DFT results

[r2SCAN+D3(BJ)] TaNb5C3S6 in Cm: near-Fermi-level density of states (DOS, window half-width ≈ 0.4 eV) = 0.271 states/eV per atom, modulus of rigidity (Hill average) = 50.30 GPa, Hill Young's modulus E_H = 123.8 GPa, Hill-averaged Poisson ratio = 0.231
[PBEsol] ZrHf4Co in P4/mmm, No. 123, -1.2% [001] uniaxial strain: computed energy band gap = 0.00 eV
[LDA] ordered Cd0.5Hg0.5Te in P4/mmm, No. 123: Debye temperature (elastic) = 193.0 K
[HSE06] ZrSnSSe3, isolated sheet, in-plane uniaxial ε = -1%, ⊥ shortest lattice translation: computed minimum vertical band gap = 1.261 eV
[PBEsol] tetragonal tungstia in P4/ncc, No. 130, +0.75% [001] uniaxial strain: lattice constant a = 5.264 Å, lattice constant c = 7.892 Å, density ρ = 7.042 g/cm³, mean NN distance = 1.835 Å, minimum first-shell distance around O = 1.768 Å, longest O–neighbour distance in the first coordination sphere = 1.902 Å; vs expt.: unstrained WO3 (P4/ncc): a = 5.288, c = 7.863 Å (diffraction); unstrained WO3 (monoclinic, P21/c): density 7.2 g/cm³
[PBEsol] AgPt2CoAl4 in Cmmm, No. 65: Debye temperature (elastic) = 306.2 K
[LDA] Nb2Ir3Ru3 in P-3m1, No. 164: near-Fermi-level density of states (DOS, window half-width ≈ 0.4 eV) = 0.951 states/eV per atom
[MS2] half-Heusler TiPtGe in F-43m, +2.4% biaxial strain in the (110) plane, other dimensions held: directionally averaged hole effective mass (harmonic mean) = 0.636 m_e, elastic strain energy = 22.67 meV/atom, average of the two in-plane principal stresses (tension taken as positive) = 8.222 GPa
[r2SCAN] NbLi7 in Fm-3m, No. 225: ΔH_f = 0.47 eV per atom
[PBEsol] KNaBeGeCl6 in R3, No. 146: average electron effective mass = 1.20 m_e
[r2SCAN+D3(BJ)] C4H12Sb10S8 in P-1, No. 2, at p = 2 GPa: computed minimum vertical band gap = 0.952 eV
[r2SCAN+rVV10] SnBr2 in P-3m1: modulus of rigidity (Hill average) = 7.45 GPa, Hill Young's modulus E_H = 19.37 GPa, single-crystal elastic constant C11 = 33.08 GPa, single-crystal elastic constant C12 = 11.66 GPa, single-crystal elastic constant C13 = 10.64 GPa
[HSE06] B4 magnesium monosulfide: computed minimum vertical band gap = 4.545 eV
[PBEsol+DMFT] MgTi3N in Pm-3m, No. 221: maximum long-time d-shell magnetic moment in the paramagnetic phase = 0.177 μ_B, highest instantaneous on-site magnetic moment of the d electrons = 1.656 μ_B, m*/m_band = 1.275
[HSE06] BeTiIrGa in F-43m: computed energy band gap = 1.17 eV
[PBEsol] Cd3CaO4 in Cmmm, No. 65, (001) biaxial strain, ε_∥ = +1%, ε_⊥ = 0: elastic strain energy = 2.187 meV/atom, average of the two in-plane principal stresses (tension taken as positive) = 2.924 GPa
[PBEsol] Fe2P2O7 (iron(II) diphosphate) in P2_1/c, No. 14: largest local magnetic moment (spin contribution) = 3.527 μ_B
[RPA@r2SCAN] CdCoAl4O8 in F-43m, No. 216: ΔH_f = -2.77 eV per atom
[MS-B86bl] Mo3Sb in Pm-3n, No. 223: near-Fermi-level density of states (DOS, window half-width ≈ 0.2 eV) = 0.682 states/eV per atom
[MS1] Sc3Ni2Hg in P4/mmm, No. 123: ΔH_f = -0.53 eV per atom
[r2SCAN] WCo7 in Fm-3m, No. 225, constrained to the WCu7 lattice: mean NN distance = 2.589 Å, average nearest-neighbor distance at the 12-coordinate Co site = 2.589 Å
[BEEF-vdW] 1T-silicon ditelluride: average volume per atom = 29.4 A^3/atom
[PBEsol] MnAu2Ag6 in P-1, +1% uniaxial strain along [100]: near-Fermi-level density of states (DOS, window half-width ≈ 0.2 eV) = 0.347 states/eV per atom, degree of spin polarisation around E_F = -19.68 %, largest local magnetic moment (spin contribution) = 4.094 μ_B, elastic strain energy = 0.320 meV/atom, axial stress under uniaxial loading (tensile positive) = 0.659 GPa
[PET-OMAD-S (machine-learned potential)] Cu2InGaS4 in I-42m, No. 121: single-crystal elastic constant C44 = 39.45 GPa, Hill-averaged Poisson ratio = 0.342, longitudinal wave speed c_L in a polycrystal = 4.944 km/s, shear sound speed (polycrystalline) = 2.423 km/s, Debye temperature (elastic) = 301.2 K
[PET-OMat-S (machine-learned potential)] NbNi2Al in P4/mmm, No. 123: single-crystal elastic constant C44 = 120.0 GPa, Hill-averaged Poisson ratio = 0.297, longitudinal wave speed c_L in a polycrystal = 6.128 km/s, shear sound speed (polycrystalline) = 3.293 km/s, Debye temperature (elastic) = 463.8 K; vs expt.: NbNi2Al (Fm-3m): Debye temperature 280 K (calorimetric, low-temperature specific heat)
[mTASK] high tridymite (silicon(IV) oxide): average electron effective mass = 0.58 m_e; vs expt.: SiO2 (amorphous): electron mass 0.5 m_e (film, tunnelling effective mass, thermally grown thin oxide, Fowler-Nordheim tunnelling)
[PBEsol] In4Al2N3P3 in P3m1, No. 156: average volume per atom = 18.4 A^3/atom
[MACE-MPA-0+D3(BJ) (machine-learned potential)] C3H3IN2O3 in P21/m, at 1.5 GPa (remark: without LO-TO splitting): top zone-centre optical mode = 3062 cm⁻¹
[r2SCAN] LaY3Hf4O14 in R-3m, -1.5% biaxial strain in the (0001) plane: computed minimum vertical band gap = 4.167 eV
[optPBE-vdW] NiAuPd3Ag in P-6m2, No. 187: average volume per atom = 16.0 A^3/atom
[r2SCAN-L] MnIn2SnO6 in R3, No. 146, under biaxial strain of +1.5% in the (10-10) plane: near-Fermi-level density of states (DOS, window half-width ≈ 0.2 eV) = 0.176 states/eV per atom, degree of spin polarisation around E_F = 97.47 %, largest local magnetic moment (spin contribution) = 4.505 μ_B
[r2SCAN] Ag4SnTe4 in I-42m, No. 121: density ρ = 6.450 g/cm³, mean NN distance = 2.814 Å, lattice constant a = 6.375 Å, lattice constant c = 13.44 Å, average nearest-neighbor distance at the 4-coordinate Sn site = 2.972 Å